crystal  space group  system  functional  calculated band gap [eV]  measured
alumotantite (AlTaO₄)  -  -  PBE0@PBE  5.90  -
GeSb₂Se₄  I4̄m2  P = 3 GPa  WC  0.00  -
In₂AlPAs₂  Imm2  -  optB86b-vdW  0.50  -
GaVGe2  R3m  -  PBE+D3(BJ)  0.00  -
monoclinic Rb₂MoO₄  -  under uniaxial strain of +2.25% in the [100] direction, other dimensions fixed  PBEsol0  6.65  -
Cd₅ZnS₆  Cm  -  DFT-PBE  1.12  -
Cd₂ZnSe₃  I4̄m2  +2% (001) biaxial strain  HSE06@PBE  1.50  unstrained Cd2ZnSe3 (alloy, P63mc): band gap = 1.99 eV (295 K, photoluminescence)
ordered Ge₂.₅Si₀.₅N₄  I4̄  -  DFT-PBEsol  2.13  -
trigonal K₂GeF₆  -  -1.5% uniaxial strain parallel to [0001]  HSE06@PBE  8.47  -
NiCu₂Al  R3̄m  +0.75% uniaxial strain parallel to [0001]  DFT (LDA)  0.00  -
ordered MoSe₁.₅Te₀.₅  P3m1  -1% (0001) biaxial strain  PBE0@PBE  1.67  MoSe1.5Te0.5 (alloy, P63/mmc): optical gap = 1.42 eV (1 layer, photoluminescence peak)
Ga₃PAs₂  Cm  +1% uniaxial strain parallel to [010]  HSE06@PBE  1.27  -